Computed values

Na2MgZrSeS3 (C2/m), C2/m order with 44% unlike pairs by r²SCAN => configurational energy (Pm ordering taken as zero) 0.033 meV atom⁻¹
MgCd3S3Se (Fmmm) by HSE06 => configurational energy (Pmmm ordering taken as zero) -5.597 meV atom⁻¹
NiFe3O6 (Cmmm), -1.5% uniaxial strain along [001] by PBEsol => net spin moment 0.2 μB per atom
Ta8Nb3 (C2/m), at 1.5 GPa by WC => density of states within about 0.4 eV of the Fermi energy 1.355 states/eV per atom
SiAl2C (R-3m) by r²SCAN => formation energy per atom 0.1 eV per atom
BIT (Bi4Ti3O12) (I4/mmm), at 5 GPa by r²SCAN => energy at which optical absorption first reaches 10 per micrometre 3.621 eV, 589 nm reflectivity 22.34 %, refractive index at 589 nm 2.793, absorption index k at 589 nm 0.000, refractive index at 193 nm 2.521, absorption index k at 193 nm 1.840 [measured: Bi4Ti3O12 (phase not stated) at ambient pressure: refractive index = 2.6725 (at 589 nm)]
HoIr3Cu2 (P6/mmm), on the lattice of HoCo3Cu2 by BLYP+U => density of states within about 0.2 eV of the Fermi energy 0.785 states/eV per atom, spin polarisation of the electronic states near the Fermi level 0.74 %, maximum spin magnetic moment on a single atom 3.918 μB
Ti4MnAu3 (P4/mmm), on the lattice of Ti4MnCu3 by r²SCAN => mean nearest-neighbour distance 2.609 Å, average nearest-neighbor distance at the 14-coordinate Au site 2.841 Å
RhInCu2 (Pmm2), on the lattice of RhAgCu2 by PBEsol => compression modulus 210 GPa
Ag3SH2 (Immm), on the lattice of Ag3SF2 by r²SCAN => density of states within about 0.2 eV of the Fermi energy 0.292 states/eV per atom
Zr3As4 (I-43d) by PBEsol => density of states within about 0.4 eV of the Fermi energy 0.263 states/eV per atom
Sc3Au2Zn2Ge2 (Cm) by r²SCAN => formation energy per atom -0.7 eV per atom
PtPd5 (P-62m) by PBEsol => density of states within about 0.2 eV of the Fermi energy 2.228 states/eV per atom
Ti3Co2NiSi3 (P3m1) by PBEsol => atomic volume 14 Å³/atom
PdS2Br6 (P-1) by HSEsol (remark: doubtful) => hole effective mass (harmonic mean over directions) 1.086 m_0
MgFeIrSn (F-43m) by optB88-vdW => formation energy per atom 0.0 eV per atom
Ge3Cl2Br4 (P-3m1), +2.4% biaxial strain in the (0001) plane by r2SCAN+rVV10 => average electron effective mass 0.47 m_0
Ta2WGe2 (P4/mbm), -3% biaxial strain in the (001) plane by WC => density of states within about 0.2 eV of the Fermi energy 0.541 states/eV per atom
Sr2RuAlO6 (Fm-3m) by OFR2 (remark: not the ground state) => calculated band gap E_g 0.0 eV
PbSn5Te6 (C2/m) by r2SCANh => calculated band gap E_g 0.6 eV
ZrPd (P4/nmm), on the lattice of NbPd by HSE06 => density of states within about 0.2 eV of the Fermi energy 0.540 states/eV per atom, polycrystalline shear modulus in the Voigt-Reuss-Hill approximation 64.92 GPa, Young's modulus (Voigt–Reuss–Hill average) 177.2 GPa, single-crystal elastic constant C11 254.2 GPa, single-crystal elastic constant C12 219.7 GPa, single-crystal elastic constant C13 172.3 GPa
Co2Ag (I4/mcm), on the lattice of Co2Cu by PBEsol+DMFT => max. long-lived d moment (PM state) 1.037 μB, largest equal-time local magnetic moment of any d shell 1.638 μB, quasiparticle mass enhancement factor m*/m_b 2.882
Hf4C2AsSe (P-6m2), -1.5% biaxial strain in the (0001) plane by PBEsol => atomic volume 15 Å³/atom
NaSn2As2 (R-3m), +1.5% uniaxial strain along [1-100] by PET-MAD-S 1.6 (machine-learned potential) => atomic volume 26 Å³/atom [measured: unstrained NaSn2As2 (R-3m): volume = 25.55 Å³/atom (diffraction)]
Li2SnSTe2 (P3m1) by MACE-MPA-0 (machine-learned potential) => formation energy per atom -0.6 eV per atom
potassium astatide (KAt) (Fm-3m) by MS-B86bl => calculated band gap E_g 3.6 eV
SrScAgTe3 (Cmcm) by r²SCAN => theoretical density 5.851 g/cm³, mean nearest-neighbour distance 2.894 Å, unit-cell edge length a 4.349 Å, b-axis lattice constant 14.55 Å, c-axis lattice parameter 11.18 Å, shortest interatomic distance involving Ag 2.745 Å
In4PSb3 (I-42m) by r²SCAN => theoretical density 5.453 g/cm³, mean nearest-neighbour distance 2.680 Å, unit-cell edge length a 6.392 Å, c-axis lattice parameter 12.75 Å, average nearest-neighbor distance at the 4-coordinate P site 2.592 Å
WCd12 (Im-3) by MACE-MPA-0 (machine-learned potential) => compression modulus 54 GPa
CuFeBr2I2 (P1), +1% biaxial strain in the (010) plane by PBEsol => average electron effective mass 2.39 m_0
NpSe (Fm-3m) by LDA => calculated band gap E_g 0.0 eV
Zr4MoN5 (R-3m) by PET-OMat-S (machine-learned potential) => single-crystal elastic constant C44 167.6 GPa, Poisson's ratio ν_H in the Hill approximation 0.308, aggregate compressional wave velocity V_P 7.219 km/s, v_t (polycrystal) 3.805 km/s, Debye temperature (elastic) 558.0 K